Computed values

HgZn5Se2Te4 (P3m1)
functional: DFT (PBEsol)
ΔHf: -0.40 eV atom⁻¹

LiOsBi2O6 (R3)
functional: SevenNet-0 (machine-learned potential)
remark: without LO-TO splitting
highest Γ-point phonon frequency: 597 cm-1

tetragonal ScCr2Si2 (I4/mmm), using the SmCr2Si2 cell parameters
functional: DFT (PBEsol)
remark: doubtful
magnetic moment: 0.24 μB per atom

C14H8S6 (P21/c), at 3 GPa
functional: r²SCAN+D3(BJ)
mean atomic volume: 11.1 A^3/atom
expt.: C14H8S6 (P21/c) at ambient pressure: volume = 13.42 Å³/atom (298 K, diffraction)

tetragonal Sr2BiI (P4/mmm)
functional: r2SCAN meta-GGA
bulk elastic modulus: 28 GPa

triclinic C6H16O4P2 (P-1)
functional: HSE06+D3(BJ)
remark: doubtful
reciprocal of the direction-averaged inverse hole effective mass: 1.558 m_0

rhombohedral Sc3Ga2Al2N7 (R3m), using the Sc3In2Al2N7 cell parameters
functional: r²SCANh+SOC
theoretical direct band gap: 2.404 eV

CuRhI6 (C2/m)
functional: r²SCAN+D3(BJ)
mass density: 5.957 g/cc
mean nearest-neighbour distance: 2.617 Å
a-axis lattice constant: 7.110 Å
cell length b: 11.29 Å
lattice constant c: 7.136 Å
∠(a, c) of the conventional cell: 115.4 degrees

Cd4SnSiO8 (P3m1)
functional: HSE06 hybrid DFT
theoretical E_gap: 2.33 eV

Cd3Hg2ZnTe6 (P3m1), +2.4% biaxial strain in the (0001) plane
functional: HSE06 hybrid DFT
a-axis lattice constant: 4.695 Å
lattice constant c: 22.26 Å
mass density: 6.133 g/cc
mean nearest-neighbour distance: 2.819 Å
shortest Te–neighbor distance in the first coordination shell: 2.676 Å
longest Te bond length in the first coordination shell: 2.863 Å

beta-wolfram
functional: r²SCAN+SOC
mean atomic volume: 16.2 A^3/atom
expt.: volume = 16.42 Å³/atom (diffraction)

trigonal InCu5 (P-3m1)
functional: r2SCAN meta-GGA
mean atomic volume: 13.6 A^3/atom